[GGA-PBEsol] tetragonal MnCo₃Al₂Ga₂ [P4/mmm, #123], P4/mmm-ordered, unlike-pair fraction 25%: DOS within ~0.4 eV of EF = 0.537 states/eV per atom, degree of spin polarisation around EF = -7.15 %, max. atomic spin moment ms = 2.272 Bohr magnetons, energy measured from that of the P4/mmm ordering with an unlike-pair fraction of 8% = -1.288 meV/atom
[r2SCAN+D3(BJ)] rhombohedral elemental sulfur, ε_biax = -1.5% in the (112̄0) plane: median of the energy distribution of optical transitions = 5.912 eV, strain energy = 1.194 meV/atom, direction-averaged in-plane stress σip (positive for tension) = -0.470 GPa
[PET-OMAD-S+D3(BJ) (machine-learned potential)] rhombohedral ScZnGaO₄ [R3m, #160], ε_biax = -1.2% in the (0001) plane: cell volume per atom = 10.9 A^3/atom
[r²SCAN] monoclinic CsAgAu₂Se₂ [C2/m, #12], C2/m-ordered, unlike-pair fraction 33%: energy measured from that of the C2/m ordering with an unlike-pair fraction of 67% = 11.03 meV/atom
[r2SCAN+D4] rhombohedral CaBi₂S₄ [R3̄m, #166]: computed direct gap Eg,dir = 1.552 eV
[PBEsol+DMFT] 1T-niobium(IV) selenide, ε_[112̄0] = +2.4%, uniaxial: max. long-lived d moment (PM state) = 0.170 Bohr magnetons, maximum equal-time d-shell moment = 1.708 Bohr magnetons, quasiparticle mass enhancement = 1.132
[HSE] orthorhombic Zr₂TiPd₂Si₃ [Cmc2₁, #36]: ΔHf = -1.01 eV per atom
[PET-OMat-S (machine-learned potential)] orthorhombic CrTi₂HfN₄ [Cmmm, #65], ε_[010] = +1%, uniaxial: strain energy = 1.286 meV/atom, axial stress under uniaxial loading (tensile positive) = 4.128 GPa
[HSE06+D3] triclinic C₁₀H₄Cl₂N₂S [P1̄, #2], at 3 gigapascals: longest H–neighbour distance in the first coordination sphere = 1.081 angstrom, dilatation ΔV/V = -15.77 %
[GFN1-xTB (tight binding)] tetragonal In₅P₄Sb [I4̄m2, #119], ε_[001] = -0.75%, uniaxial: cell volume per atom = 27.9 A^3/atom
[MS2] B1 strontium monoxide: cell volume per atom = 17.2 A^3/atom [lab value: volume 17.01 Å³/atom (diffraction)]
[r²SCAN] cubic Pd₇Pb [Fm3̄m, #225], in the Ag₇Pb lattice: bulk modulus B = 58 GPa
[SCAN] tetragonal WRh₂Al [P4/mmm, #123], ε_biax = -1% in the (100) plane: DOS within ~0.2 eV of EF = 0.237 states/eV per atom, mean Fermi velocity ⟨vF⟩ = 7.520 10⁵ m/s, direction-averaged in-plane stress σip (positive for tension) = -6.115 GPa
[rVV10] trigonal TaWV₂S₈ [P3m1, #156] (remark: without LO-TO splitting): ω_max(Γ) = 402 cm^-1
[GGA-PBEsol] tetragonal LiAgBa₂Te₂F₂ [P4̄m2, #115]: Debye temperature from elastic wave velocities = 224.7 K
[r²SCAN] orthorhombic BeCd₃SeTe₃ [Amm2, #38]: bulk modulus B = 47 GPa